DFT results

At the PET-MAD-S 1.6 (machine-learned potential) level, CaF2-type CoSi2 (-1% uniaxial strain along [111]) (remark: without LO-TO splitting) shows a highest optical phonon frequency at Γ of 314 1/cm.

According to PET-OMat-S (machine-learned potential), AuCl6K2P (Fm-3m) (remark: without LO-TO splitting) has a highest optical phonon frequency at Γ of 236 1/cm.

At the PBEsol level, the niobium molybdenum oxide Nb3MoO8 (Cmmm) (-3% biaxial strain in the (100) plane) (remark: doubtful: it relaxed to a cell whose proportions differ from the given one's by over 8%) shows a density of states within about 0.4 eV of the Fermi energy of 0.442 states/eV per atom, a spin polarization P close to the Fermi level of 0.90 %, a highest spin magnetic moment among all atomic sites of 0.506 μB, a strain energy of 44.51 meV atom⁻¹ and a mean in-plane normal stress in the tension-positive convention of -21.75 GPa.

At the optB86b-vdW level, Pd2In intermetallic (P63/mmc) (at 6 GPa) shows a density of states within about 0.2 eV of the Fermi energy of 0.344 states/eV per atom.

At the PBEsol level, ordered Cd0.5Zn0.5S (Cm) (+5.4% shear strain between [100] and [010]) shows an electron effective mass m* of 0.14 m_0.

According to r²SCAN, AlAsIn2Sb2 (P3m1) has a calculated band-gap energy of 0.0 eV.

According to r²SCAN, rocksalt SeSr (Fm-3m) (at 4 GPa) has a lattice parameter a of 6.121 angstrom, a mass per unit volume of 4.825 g/cm3, a ⟨d_NN⟩ of 3.061 angstrom, a minimum distance from Sr to its nearest neighbors of 3.061 angstrom, a distance from strontium to the furthest atom in its first coordination sphere of 3.061 angstrom and a relative volume change of -7.289 %. In experiments on SeSr (Fm-3m) at ambient pressure, the density is 4.54 g/cm³. In experiments on SeSr (NaCl type, Fm-3m) at ambient pressure, a = 6.24 Å.

According to LDA, a sheet of CuSnO2 (remark: doubtful) has a vacuum work function of 5.5 eV.

According to HSEsol, beta-AgI (P63mc) has a calculated E_g^dir of 2.377 eV. In the lab, AgI (P63mc) shows a band gap of 2.8 eV.

At the PBE+D3(BJ) level, the niobium platinum sulfide NbPtS4 (P2/m) (on the lattice of NbPtSe4) shows a density of states within about 0.2 eV of the Fermi energy of 0.579 states/eV per atom.

According to PET-OMAD-S+D3(BJ) (machine-learned potential), ordered Sn0.5Si0.5O2 (P2) (-1.5% uniaxial strain along [010]) has an atomic volume of 13 Å^3/atom.

At the PBE level, the calcium ruthenium niobium oxide Ca2RuNbO6 (I4/m) (on the lattice of Sr2RuNbO6) shows a ⟨d_NN⟩ of 2.116 angstrom and a mean distance between the calcium site and the 12 closest atoms of 2.843 angstrom.

At the PET-OMAD-S (machine-learned potential) level, ordered Ta0.25Nb0.75Bi (Pmm2) shows an atomic volume of 22 Å^3/atom.

At the PBEsol level, CuCo5Se8 (F-43m) shows a density of states within about 0.4 eV of the Fermi energy of 0.559 states/eV per atom.

According to PET-MAD-S 1.6+D3(BJ) (machine-learned potential), WS2 (P63/mmc) (-1.5% biaxial strain in the (0001) plane) has an atomic volume of 18 Å^3/atom. When unstrained WS2 (P63/mmc) is measured, the volume is 17.68 Å³/atom (diffraction).

According to MACE-MPA-0 (machine-learned potential), the copper sulfide CuS (P42/mmc) (+1.6% uniaxial strain along [100], other dimensions held) has a strain energy of 1.368 meV atom⁻¹ and a uniaxial stress (tension positive) of 1.503 GPa.

At the PBE level, ordered CdSe0.25Te0.75 (Cm) (+1.2% biaxial strain in the (100) plane) shows an atomic volume of 35 Å^3/atom.

At the r²SCAN level, LiCoPbO4 (Imma) shows a highest spin magnetic moment among all atomic sites of 0.000 μB.

According to r²SCAN, Pb2ZnTe3 (I4/mmm) (at 0.5 GPa) has a relative volume change of -1.303 %.

According to LDA, VNbC2 (Fd-3m) (remark: doubtful: it includes the strain energy of another functional's geometry) has a total energy with respect to the R-3m-ordered phase of 1.050 meV atom⁻¹.

According to PET-OMat-S (machine-learned potential), Fe5Ni3Pt2 (R-3m) (remark: without LO-TO splitting) has a highest optical phonon frequency at Γ of 237 1/cm.

At the LDA+SOC level, TiCo intermetallic (Pm-3m) (remark: doubtful) shows a density of states within about 0.2 eV of the Fermi energy of 1.359 states/eV per atom and a Fermi velocity averaged over the Fermi surface of 3.172 10⁵ m/s.

At the r2SCAN+SOC level, the zinc aluminum carbide ZnAlC (F-43m) (remark: without LO-TO splitting) shows a highest optical phonon frequency at Γ of 260 1/cm.

At the PBE+U level, Cs3RbCo2O5 (C2/c) shows a formation energy of -1.5 eV per atom.

At the LDA level, BaCd2P2 (P-3m1) (-0.8% biaxial strain in the (0001) plane) shows a directionally averaged hole effective mass (harmonic mean) of 0.160 m_0, a strain energy of 1.417 meV atom⁻¹ and a mean in-plane normal stress in the tension-positive convention of -1.115 GPa.

At the SevenNet-l3i5 (machine-learned potential) level, ordered W0.5Mo0.5O3 (P4/nmm) (+1% biaxial strain in the (001) plane, other dimensions held) shows a strain energy of 4.235 meV atom⁻¹ and a mean in-plane normal stress in the tension-positive convention of 4.565 GPa.

According to LDA, ordered NbS1.5Se0.5 (P3m1) has a density of states within about 0.2 eV of the Fermi energy of 0.896 states/eV per atom.

At the PBEsol level, the sodium lanthanum titanium oxide NaLaTi2O6 (Amm2) (-2.4% biaxial strain in the (010) plane) shows a distance from sodium to the furthest atom in its first coordination sphere of 2.797 angstrom and an out-of-plane strain ε_⊥ for the (010) orientation of 1.867 %.

At the PET-MAD-S 1.6 (machine-learned potential) level, HfNbGe4 (F222) (+3% biaxial strain in the (001) plane, other dimensions held) shows a strain energy of 21.12 meV atom⁻¹ and a mean in-plane normal stress in the tension-positive convention of 6.247 GPa.

According to PBE, ordered AlP0.8As0.2 (R3m) has an atomic volume of 21 Å^3/atom.

At the PBE+D3(BJ) level, NaSbTe2 (R-3m) shows a directionally averaged hole effective mass (harmonic mean) of 0.494 m_0.

At the PBE level, As2Ga2In2PSb (C2) shows a minimum distance from Sb to its nearest neighbors of 2.665 angstrom and a distance from antimony to the furthest atom in its first coordination sphere of 2.822 angstrom.